Calculated properties

compound, space group, case, measured, functional, result
In3Te4Cl, Cm, -, -, r²SCAN+rVV10, mean atomic volume 35.6 A^3/atom
Cs2TlAlF6, Fm-3m, -, -, "r²SCAN, of the electrons alone, at long wavelengths", RI 1.580; Δn 0.000
tetragonal barium tin tetrafluoride, -, -, "highest zone-centre phonon 467 cm⁻¹ (powder, Raman at ambient pressure)", r²SCAN+rVV10, maximum phonon frequency ω_max at the Gamma point (no NAC) 457 cm^-1; position of the strongest Raman peak between 120 and 400 cm⁻¹ 147 cm^-1; Raman scattering efficiency of the strongest peak in the 120–400 cm⁻¹ range 60.1 10⁻⁹ per cm and steradian; total Raman scattering efficiency in the 120–400 cm⁻¹ range (excluding LO modes) 95.2 10⁻⁹ per cm and steradian; Raman area ratio A_peak/A_total (strongest peak within 120–400 cm⁻¹ over full spectrum) 20 %
YScCCl2, P3m1, -, -, HSE06+D3, calculated Eg (direct) 1.83 eV; volumetric mass density 3.75 g cm⁻³
Ru2BeSi, Fm-3m, -, -, anisotropic Eliashberg theory in PBEsol, superconducting transition temperature from anisotropic Eliashberg theory 0.8 K
InNb2CS2, P-3m1, -, -, r²SCAN+rVV10, charge-current spin polarization Pj (majority spin positive) 0.0 %
Sc2TcIn, P4/mmm, -, -, DFT-r2SCAN, volumetric mass density 6.41 g cm⁻³; total density of states (TDOS) at EF 0.67 per eV per atom
SnNbSe2, P-6m2, -, -, "r²SCAN, from the Fermi surface", direction-averaged plasma frequency 3.74 eV
RbUO3Cl, P21/m, -, -, DFT-r2SCAN, "proportion of the phonon thermal conductivity due to interband tunnelling at room temperature in r2SCAN 16 %; ratio of largest to smallest principal lattice thermal conductivity at room temperature from the phonon Boltzmann equation at the r²SCAN level 5.85; lattice contribution to the thermal conductivity along the least conducting axis at room temperature, calculated by solving the BTE with the r²SCAN functional 0.37 W m⁻¹ K⁻¹; r2SCAN average phonon linewidth-to-frequency ratio at room temperature 5.4 %; r2SCAN Boltzmann-transport lattice thermal conductivity κl along the best-conducting direction at room temperature 2.15 W m⁻¹ K⁻¹; mean free path above which phonons carry half of the heat at room temperature (Boltzmann transport, r²SCAN) 2.9 nm"
YNiH3, Pm-3m, -, -, DFT-r2SCAN, mean atomic volume 8.6 A^3/atom
hexagonal barium titanium trisulfide, P63/mmc, -, -, time-dependent r²SCAN, main peak position of the TDDFT energy-loss function 23.2 eV
Ga6S7, P3m1, -, -, DFT-r2SCAN, calculated Eg (direct) 0.98 eV
LiAgAu2, P4/mmm, -, -, DFT-PBEsol, E_form -0.32 eV per atom
MgAuScS3, P3m1, temperature: 300, -, "Boltzmann equation in PET-OMAD, on a structure that the potential relaxed and DFT didn't", "coherence fraction κC/κL at room temperature (MLIP, BTE) 7 %; τ_4ph⁻¹/τ_tot⁻¹ for heat-carrying phonons at room temperature (machine-learned potential, Boltzmann equation) 13 %; thermal-conductivity-weighted median phonon mean free path at room temperature from the BTE with a machine-learning interatomic potential 10.1 nm"
KAuF2, R-3m, -, -, DFT-r2SCAN, dimensionless Fröhlich parameter α (electrons) 2.98; large electron polaron binding energy 95.4 meV; mode-averaged longitudinal polar-optical phonon energy 31 meV; high-frequency dielectric constant ε∞ used in the polaron model 2.62; static dielectric constant ε0 in the Fröhlich polaron model 4.0
CaTcH8, I4mm, -, -, DFT-r2SCAN, mean atomic volume 8.7 A^3/atom